{"compound": "C14 Nb2Ni3Si", "method": "DFT (LDA)", "remark": "doubtful: it includes the strain energy of another functional's geometry", "formation energy from the elements [eV/atom]": -0.50}
{"compound": "Hf3Zn2In", "space_group": "P4/mmm", "system": "(110) surface, 8.5 Å film", "method": "DFT-r2SCAN", "work function Φ [eV]": 3.96}
{"compound": "hafnium zirconium niobium nitride (Hf2Zr5NbN8)", "space_group": "P2/m, No. 10", "method": "DFT-r2SCAN", "density of electronic states g(E) within roughly 0.4 eV on either side of the Fermi level [states/eV per atom]": 0.311}
{"compound": "Hf3Zr2CN4", "space_group": "I4/mmm", "system": "Bi substituting for Zr, 1 in 10", "method": "optPBE-vdW", "remark": "doubtful: it includes the strain energy of another functional's geometry", "substitution energy E_sub [eV]": 7.23}
{"compound": "calcium tin oxide (CaSnO3)", "space_group": "Cmcm, No. 63", "expt.": "CaSnO3 (Pnma): shear modulus = 89.3 GPa (powder, ultrasonic interferometry); CaSnO3 (orthorhombic, Pnma): longitudinal speed of sound = 6.97 km/s (polycrystal); CaSnO3 (perovskite structure, Pnma): transverse speed of sound = 3.87 km/s (polycrystal)", "method": "DFT-HSE06", "G_VRH [GPa]": 75.46, "Young's modulus (Voigt–Reuss–Hill average) [GPa]": 193.3, "Poisson's ratio (Hill)": 0.281, "polycrystalline P-wave velocity [km/s]": 6.623, "speed of sound (shear waves, polycrystal) [km/s]": 3.657, "θD^el [K]": 527.4}
{"compound": "Sc5BiSe4", "space_group": "Immm", "method": "DFT-r2SCAN", "density of electronic states g(E) within roughly 0.4 eV on either side of the Fermi level [states/eV per atom]": 0.582}
{"compound": "barium lead fluoride (Ba2PbF6)", "space_group": "Immm, No. 71", "method": "r²SCAN+SOC", "remark": "doubtful: it includes the strain energy of another functional's geometry", "formation energy from the elements [eV/atom]": -3.59}
{"compound": "Mg4Pd2Sn5 intermetallic", "space_group": "P2/m, No. 10", "system": "substitutional Ga on the Sn site (Ga_Sn) (site 2 of 3), 1 out of 15", "method": "DFT-PBEsol", "density of electronic states g(E) within roughly 0.4 eV on either side of the Fermi level [states/eV per atom]": 0.384}